{"compound": "La6N2Se3S", "space_group": "C2, no. 5", "method": "r2SCAN+D4+SOC", "remark": "doubtful: it includes the strain energy of another functional's geometry", "formation energy from the elements [eV atom⁻¹]": -2.0}
{"compound": "zinc-blende CdTe", "space_group": "F-43m", "method": "DFT-r2SCAN", "remark": "without LO-TO splitting", "top zone-centre optical mode [cm-1]": 136, "experiment": "highest zone-centre phonon 141 cm⁻¹ (Raman scattering)"}